UCo2Ge2 (I4/mmm): theory against experiment

Band gap: experiment: 0 eV (LT, ThCr2Si2 type, a metal, no gap) | calculated: DFT-PBEsol 0.00 eV; PBEsol+SOC 0.00 eV; rVV10 0.00 eV; DFT (r2SCAN) 0.00 eV; DFT (LDA) 0.00 eV; hybrid DFT (HSE06) 0.00 eV; WC 0.00 eV
Volume: experiment: 15.81 Å³/atom (diffraction) | calculated: rVV10 16.25 Å³/atom; DFT-PBEsol 15.12 Å³/atom; SevenNet-l3i5 (machine-learned potential) 15.76 Å³/atom; DFT (r2SCAN) 16.02 Å³/atom; PET-OMat-S (machine-learned potential) 15.7 Å³/atom; DFT (LDA) 14.83 Å³/atom
Lattice constant c: experiment: 9.842 Å (diffraction); 9.878 Å (LT, ThCr2Si2 type) | calculated: DFT-PBEsol 9.614 Å